DFT results

r2SCAN+D4 gives an isolated sheet of Bi1 I1 Te1 (space group P63mc) (2 layers) a calculated minimum vertical band gap of 1.667 eV. Experimentally, bulk Bi1 I1 Te1 (P-3m1) has a band gap of 0.38 eV.

GGA-PBE predicts that a substitutional P impurity at the S site (P_S) (next to 2 Mg and 2 Zn) in Mg1 S4 Zn3 (space group Pmm2) (under +3% of biaxial strain in the (001) plane, 6.25% P) (remark: doubtful: the moment doesn't fit the electron count, so bands are partly filled on this k-mesh) has a calculated largest gap near EF of 1.800 eV and a calculated occupied-unoccupied gap of 0.000 eV. Measurements on Zn0.75Mg0.25S (alloy, P63mc) find a band gap of 3.95 eV (film, 300 K, optical transmission).

PBE+D4 predicts that the neutral Li vacancy (V_Li) in Be2 Li1 (space group Fd-3m) (48-atom cell, Be-rich) (remark: doubtful: it includes the strain energy of another functional's geometry) has an E_f of 2.40 eV.

BKS (force field) gives the (100) facet of low cristobalite (SiO2) (5.0 Å film) a surface energy σ of 1.91 J/m2. As measured, SiO2 (phase not stated) has a mean surface energy of 0.2577 J/m² (powder, filler surface in air, sum of dispersion and polar components, gravimetric wetting measurement).

PBE0@PBE predicts that the (110) facet of Cl2 I1 Li3 (space group I4/mmm) (13.7 Å film) has an IP of 7.30 eV.

PBE+D3(BJ) predicts that F4 V1 (space group P21/c) has a ΔEf of -2.71 eV per atom. Experimentally, F4 V1 (P21/c) has a formation enthalpy of -1343 kJ/mol, or -2.784 eV/atom (298 K).

LDA predicts that the neutral N vacancy (V_N) in C1 N2 Nb1 W2 (space group P-6m2) (24-atom cell) has a DOS within ~0.4 eV of EF of 0.327 states/eV per atom.

PBE+D3(BJ) predicts that an isolated sheet of Bi2 Se4 Zn1 (space group R-3m) (1 layer) has an average nearest-neighbor distance of 2.773 Å, a vertical distance between the top and bottom atoms of 10.01 Å and a lattice parameter a of 4.024 Å.

PBEsol+SOC predicts that TiW4Ru5 (space group P4/mmm) has a DOS within ~0.4 eV of EF of 0.883 states/eV per atom.

PBE+D3(BJ) predicts that a sheet of Bi2Te3 (space group R-3m) (3 layers) has a cleavage energy of 0.45 J/m2.

r²SCAN gives O8 Sc1 Ta2 Y1 (space group P1) (remark: doubtful: it includes the strain energy of another functional's geometry) an YTaO4–ScTaO4 mixing energy (P21 endmembers as reference) of 8.400 meV/atom.

revPBE predicts that the (111) surface of Li2O (space group Fm-3m) (21.4 Å film) (remark: doubtful: it includes the strain energy of another functional's geometry) has a surface energy σ of 0.41 J/m2.

GGA-PBE predicts that a substitutional P impurity at the C site (P_C) (site 2 of 2) in 4H-SiC (space group P63mc) (1 in 16) (remark: doubtful: it includes the strain energy of another functional's geometry) has an energy of substitution of 2.79 eV.

rev-vdW-DF2 predicts that a neutral S vacancy (next to 3 Ta) in WTaS4 (space group P-6m2) (24-atom cell, from the pure elements) has an E_f of 3.05 eV.

optB86b-vdW gives Co1 Pd1 (space group R-3m) a magnetization M of 1.09 μB per atom. In the lab, Co1 Pd1 (phase not stated) shows a saturation moment per atom of 1.16 μB.

SevenNet-l3i5 (machine-learned potential) gives a substitutional Ge impurity at the Si site (Ge_Si) (next to 2 Mo, 6 Si and 4 Ti) in Mo1 Si2 Ti1 (space group Pmm2) (1 in 16) (remark: doubtful: it relaxed to a cell whose proportions differ from the given one's by over 8%) an energy of substitution of 0.30 eV.

GGA-PBEsol predicts that a neutral Te-on-S antisite in Zn3SSeTe (space group P3m1) (24-atom cell) has an average outward displacement of the defect's nearest neighbors of 0.197 Å and a maximum host-atom displacement of 0.229 Å.

PET-OMat-S (machine-learned potential) predicts that a substitutional Al impurity at the Ge site (Al_Ge) in Ge1 N4 Si2 (space group Cc) (1 in 4) has an energy of substitution of -1.70 eV.

GGA-PBE predicts that a substitutional As impurity at the Si site (As_Si) in Ge3 Si1 (space group P-4m2) (1 in 8) (remark: doubtful: it includes the strain energy of another functional's geometry) has an energy of substitution of 0.45 eV.

PET-OMat-S (machine-learned potential) predicts that the neutral S vacancy (V_S) (site 2 of 6) in Cd5 Hg1 S6 (space group P3m1) (36-atom cell, from the pure elements) has an E_f of 2.75 eV.

r2SCAN+rVV10 predicts that Mg1 O5 Zn4 (space group Cm) (remark: doubtful: it includes the strain energy of another functional's geometry) has a ΔEf of -1.94 eV per atom.

GGA-PBE predicts that the (100) surface of LaCuSb2 (space group P4/nmm) (4.4 Å film) has a surface energy σ of 0.72 J/m2.

LDA predicts that rock-salt NbC (space group Fm-3m) (remark: doubtful: it includes the strain energy of another functional's geometry) has a ΔEf of -0.62 eV per atom. Experimentally, it has a formation enthalpy of -140.6 kJ/mol (face-centred cubic).

LDA gives an isolated sheet of 2H-SnS2 (space group P-3m1) (4 layers) a calculated minimum vertical band gap of 1.498 eV. Experimentally, bulk SnS2 (CdI2 type, P-3m1) has a smallest direct gap of 2.88 eV (single crystal, forbidden direct transitions, optical absorption).

GGA-PBE predicts that a substitutional Fe impurity at the W site (Fe_W) in C2 Si1 W1 (space group P3m1) (25% Fe) has a DOS within ~0.4 eV of EF of 0.337 states/eV per atom, a near-EF spin polarization of -10.79 %, a total magnetic moment per cell of 1.798 Bohr magnetons and a max. atomic spin moment ms of 1.862 Bohr magnetons.

PET-OMat-S (machine-learned potential) gives Hf4ZnSn (space group C2/m) a Voigt–Reuss–Hill shear modulus of 47.78 GPa and a polycrystalline Young's modulus (Hill) of 124.4 GPa.

GGA-PBE gives the neutral Pb vacancy (V_Pb) (8-fold site) in orthorhombic PbHfO3 (space group Pbam) (40-atom cell) a total magnetic moment per cell of 0.016 Bohr magnetons and a max. atomic spin moment ms of 0.002 Bohr magnetons.

r²SCAN predicts that Sr2HfRuO6 (space group I4/m) has a magnetization M of 0.20 μB per atom.

GGA-PBE predicts that Bi2 Nb1 O14 Sb1 Y4 (space group C2/m) has a conduction-band effective mass of 0.71 m0.

GGA-PBE gives zinc-blende AlP (space group F-43m) a lattice parameter a of 5.506 Å, a mass per unit volume of 2.307 g/cm3, an average nearest-neighbor distance of 2.384 Å and a mean Al–neighbor distance (4 nearest neighbors) of 2.384 Å. In experiments on it, a = 5.463 Å (synthesised from stoichiometric elements, X-ray diffraction) and the density is 2.36 g/cm³ (sphalerite, X-ray density).

GGA-PBEsol predicts that the (10-10) facet of Cd1 Mg10 Pb1 (space group P-62m) (4.8 Å film) has an average nearest-neighbor distance of 3.084 Å, a slab thickness between the outermost nuclei of 3.178 Å and a minimum nearest-neighbour distance of 3.049 Å.

r²SCAN gives a substitutional Sb impurity at the Se site (Sb_Se) in Cd2 S1 Se1 (space group P-4m2) (1 in 8) a lattice parameter a of 4.252 Å, a cell length c of 6.063 Å, an avg. dopant–NN distance (4 neighbors) of 2.744 Å and a relative change in volume per atom of 1.231 %.